First-principles data

When Cs6OCl4 [R-3c] (+1% uniaxial strain along [0001]) is calculated with r²SCAN, the average volume per atom is 39.3 Å^3/atom. In the lab, unstrained Cs6OCl4 (R-3c) shows a volume of 38.18 Å³/atom (diffraction). We ran GGA-PBE on TiPtSi [No. 216] (ε<sub>biax</sub> = -0.8% in the (001) plane) and found that its average volume per atom is 17.0 Å^3/atom. When Mg<sub>3</sub>ZnO<sub>4</sub> [No. 44] (-2% uniaxial strain parallel to [100]) is calculated with rigid-ion Morse (force field), the average volume per atom is 11.1 Å^3/atom. We ran GGA-PBEsol on CaCu5-type LaCo<sub>5</sub> (-0.5% uniaxial strain parallel to [1-100]) and found that its average volume per atom is 13.7 Å^3/atom. In the lab, unstrained LaCo5 (P6/mmm) shows a volume of 14.96 Å³/atom (diffraction). We ran MACE-MPA-0 (machine-learned potential) on Sc<sub>3</sub>GaO<sub>6</sub> [No. 146] (+3.6% uniaxial strain parallel to [1-100]) and found that its average volume per atom is 11.6 Å^3/atom. We ran non-SCC DFTB (tight binding) on SiO2 [P213] and found that its average volume per atom is 14.1 Å^3/atom. In experiments on it, the volume is 15.29 Å³/atom (diffraction). When cubic perovskite cesium lead fluoride is calculated with GGA-PBEsol, the average volume per atom is 22.2 Å^3/atom. Experiment gives it a volume of 21.77 Å³/atom (diffraction). When high-temperature clinoenstatite (MgSiO3) [C2/c] is calculated with MACE-MPA-0 (machine-learned potential), the average volume per atom is 11.2 Å^3/atom. Measurements on MgSiO3 (Pbca) find a volume of 10.42 Å³/atom (diffraction).